1. Mg2NiOF4 (space group Cmc21): r²SCAN largest spin moment on one atom 1.730 μB
2. HfRuN2 (space group P4/mmm): HSE06 (remark: doubtful: the k-mesh, or the interpolation on it, may be too coarse) largest spin moment on one atom 0.323 μB
3. Rb2CuV2O7 (space group Cc): r²SCAN largest spin moment on one atom 0.620 μB
4. Mg1 Ni2 O4 (space group Fddd, no. 70), lattice parameters set to MgMn<sub>2</sub>O<sub>4</sub> values: PBE largest spin moment on one atom 0.715 μB
5. Mn10Fe2InGa3 (space group Pm): PBE largest spin moment on one atom 2.750 μB
6. Co1 Ge2 Li2 O6 (space group Fdd2, no. 43): r²SCAN largest spin moment on one atom 2.640 μB
7. KAg7Mn2O6 (space group C2/m): PBE+U largest spin moment on one atom 3.840 μB
8. RbNaNiF4 (space group I4mm), on the lattice of KNaNiF4: vdW-DF-cx largest spin moment on one atom 1.669 μB
9. Cu2 N1 Ni2 (space group P4/mmm, no. 123), uniaxial strain ε = +1.6% along [110]: PBE largest spin moment on one atom 0.265 μB
10. Li2Cr3SeO8 (space group R-3m): PBE largest spin moment on one atom 2.886 μB
11. Hf2 O8 Ti1 V1 (space group Cm, no. 8), biaxially strained by +1% in the (100) plane: PBEsol largest spin moment on one atom 0.718 μB, energy relative to the unstrained cell 2.061 meV/atom, mean in-plane stress, positive in tension 2.537 GPa
12. rhombohedral bismuth ferrite (space group R3c, no. 161), at 1.5 gigapascals: PBEsol+U largest spin moment on one atom 4.172 μB [measured: BiFeO3 (R3c) at ambient pressure: ordered moment 3.8 μB (for Fe, approximate)]
13. antifluorite potassium hexabromorhenate, biaxially strained by -1.2% in the (001) plane: r²SCAN (remark: not the ground state) largest spin moment on one atom 2.514 μB, energy relative to the unstrained cell 0.786 meV/atom, mean in-plane stress, positive in tension -0.302 GPa
14. Se8 Ta3 V1, two-dimensional crystal: r²SCAN (remark: doubtful) largest spin moment on one atom 1.133 μB
15. Fe3CoPtNi (space group P3m1), -2.25% biaxial strain in the (0001) plane, other dimensions held: LDA largest spin moment on one atom 2.270 μB, energy relative to the unstrained cell 19.31 meV/atom
16. cobalt metastannate (space group R-3, no. 148): PBEsol (remark: not the ground state) largest spin moment on one atom 2.523 μB
17. chromium(II) bromide (space group C2/m, no. 12), at 3 gigapascals: PBE (remark: not the ground state) largest spin moment on one atom 3.674 μB
18. YAgV3O8 (space group P3m1): PBE+U largest spin moment on one atom 1.050 μB
19. 1T-Li<sub>2</sub>MnO<sub>2</sub>: PBEsol+U largest spin moment on one atom 4.657 μB
20. Cu1 Gd1 O4 Y1 (space group Cmcm, no. 63): HSE06 largest spin moment on one atom 6.854 μB
21. zinc manganite (space group I4<sub>1</sub>/amd, no. 141), uniaxial strain ε = +2.4% along [001]: PBE+U (remark: not the ground state) largest spin moment on one atom 3.785 μB
22. FeVO4 (space group Cmcm), +2.25% shear strain between [010] and [001]: PBEsol largest spin moment on one atom 3.850 μB, energy relative to the unstrained cell 1.164 meV/atom, shear stress 1.408 GPa [measured: unstrained FeVO4 (P-1): ordered moment 4.51 μB (for Fe, the largest of three sites, along the ellipse's major axis, at 2 K, by neutron diffraction)]
23. KEuPt2As2 (space group P-3m1): PBEsol largest spin moment on one atom 6.399 μB
24. Fe1 Li1 O4 Sn1 (space group C2, no. 5), lattice parameters set to LiFeTiO<sub>4</sub> values: PBE largest spin moment on one atom 3.652 μB
25. Br1 I1 Ni1 (space group R3m, no. 160), biaxially strained by +1% in the (0001) plane: LDA largest spin moment on one atom 1.211 μB
26. Fe3 Li4 Ni1 O8 (space group R-3m, no. 166), biaxially strained by -3.6% in the (0001) plane: PBEsol (remark: doubtful) largest spin moment on one atom 1.133 μB, energy relative to the unstrained cell 23.87 meV/atom
27. Ba1 Cs1 Fe1 O3 (space group Cmce, no. 64): r²SCAN largest spin moment on one atom 3.850 μB
28. LaSb2FeO6 (space group R3): PBE largest spin moment on one atom 4.111 μB
29. Mn1 Mo1 N2 (space group P-6m2, no. 187), at 3 gigapascals: HSE06 largest spin moment on one atom 3.636 μB
30. Ag1 As1 Mn1 O4 (space group P-1, no. 2): PBE+U largest spin moment on one atom 4.620 μB
31. Li4 Mn3 Nb3 O16 Te2 (space group Cm, no. 8), uniaxial strain ε = -1.2% along [010]: r²SCAN (remark: not the ground state) largest spin moment on one atom 4.116 μB, energy relative to the unstrained cell 4.773 meV/atom, uniaxial stress, positive in tension -1.073 GPa
32. titanium tribromide, two-dimensional crystal: HSEsol largest spin moment on one atom 0.846 μB